Computed values

TaNb2CN2 [P3m1], +0.5% biaxial strain in the (0001) plane / GGA-PBEsol / cell volume per atom 10.9 Å³/atom
Lu4CoGa6Al6 [Im-3m] / GGA-PBE / cell volume per atom 17.9 Å³/atom
lanthanum lutetium oxide [P3m1], at 8 GPa / PET-OMat-S (machine-learned potential) / cell volume per atom 13.8 Å³/atom
GeSiO4 [P21212] / GGA-PBEsol / a-axis length 4.198 Å / b-axis lattice constant 4.645 Å / lattice parameter c 5.205 Å / theoretical density 5.389 g/cc / average nearest-neighbour interatomic distance 1.807 Å
Pb2NiZn7O10 [P3m1] / r²SCAN / maximum local spin moment 1.630 μ_B
α-beryllium iodide / LDA / cell volume per atom 31.4 Å³/atom [measured: volume 34.29 Å³/atom (diffraction)]
Mo2SeTe3, sheet, +1% uniaxial strain along a shortest lattice vector / HSE06 / theoretical VBM–CBM gap 1.61 eV
Hf5NbC2N4 [P-3m1] / r²SCAN (remark: doubtful: it includes the strain energy of another functional's geometry) / formation energy per atom -1.59 eV atom⁻¹
tungsten(VI) oxide [Cmcm] / PBE+D3(BJ) / formation energy per atom -2.05 eV atom⁻¹ [measured: WO3 (monoclinic, P21/c): formation enthalpy -842.7 kJ/mol (298 K)]
InGa3S4 [P3m1] / SevenNet-0+D3(BJ) (machine-learned potential) / VRH shear modulus G 14.07 GPa / Hill Young's modulus EH 36.61 GPa / elastic constant C11 79.89 GPa / elastic constant C12 35.97 GPa / elastic constant C13 7.84 GPa / elastic constant C33 40.33 GPa
Nb3CrN4 [Imm2], at 3 GPa / r²SCAN / density of states at the Fermi level 0.344 states/eV per atom
ZrMo2O8 [C2/c], -1.5% biaxial strain in the (010) plane / GGA-PBE / electron band mass 1.75 m_0
Si2CO6 [C2] / SevenNet-l3i5 (machine-learned potential) / cell volume per atom 10.8 Å³/atom
GeSi3 [P3m1] / r²SCAN (remark: without LO-TO splitting) / highest optical phonon frequency at Γ 498 cm^-1 [measured: Si0.75Ge0.25 (diamond-type random alloy, Fd-3m): highest zone-centre phonon 502 cm⁻¹ (film, 300 K, Raman scattering)]
wurtzite zinc sulphide, +0.75% uniaxial strain along [0001] / PET-OMat-S+D3(BJ) (machine-learned potential) (remark: without LO-TO splitting) / highest optical phonon frequency at Γ 333 cm^-1 [measured: unstrained ZnS (F-43m): highest zone-centre phonon 277 cm⁻¹ (Raman scattering at room temperature)]
SnSi4C5 [R3m] / LAK / electron band mass 0.41 m_0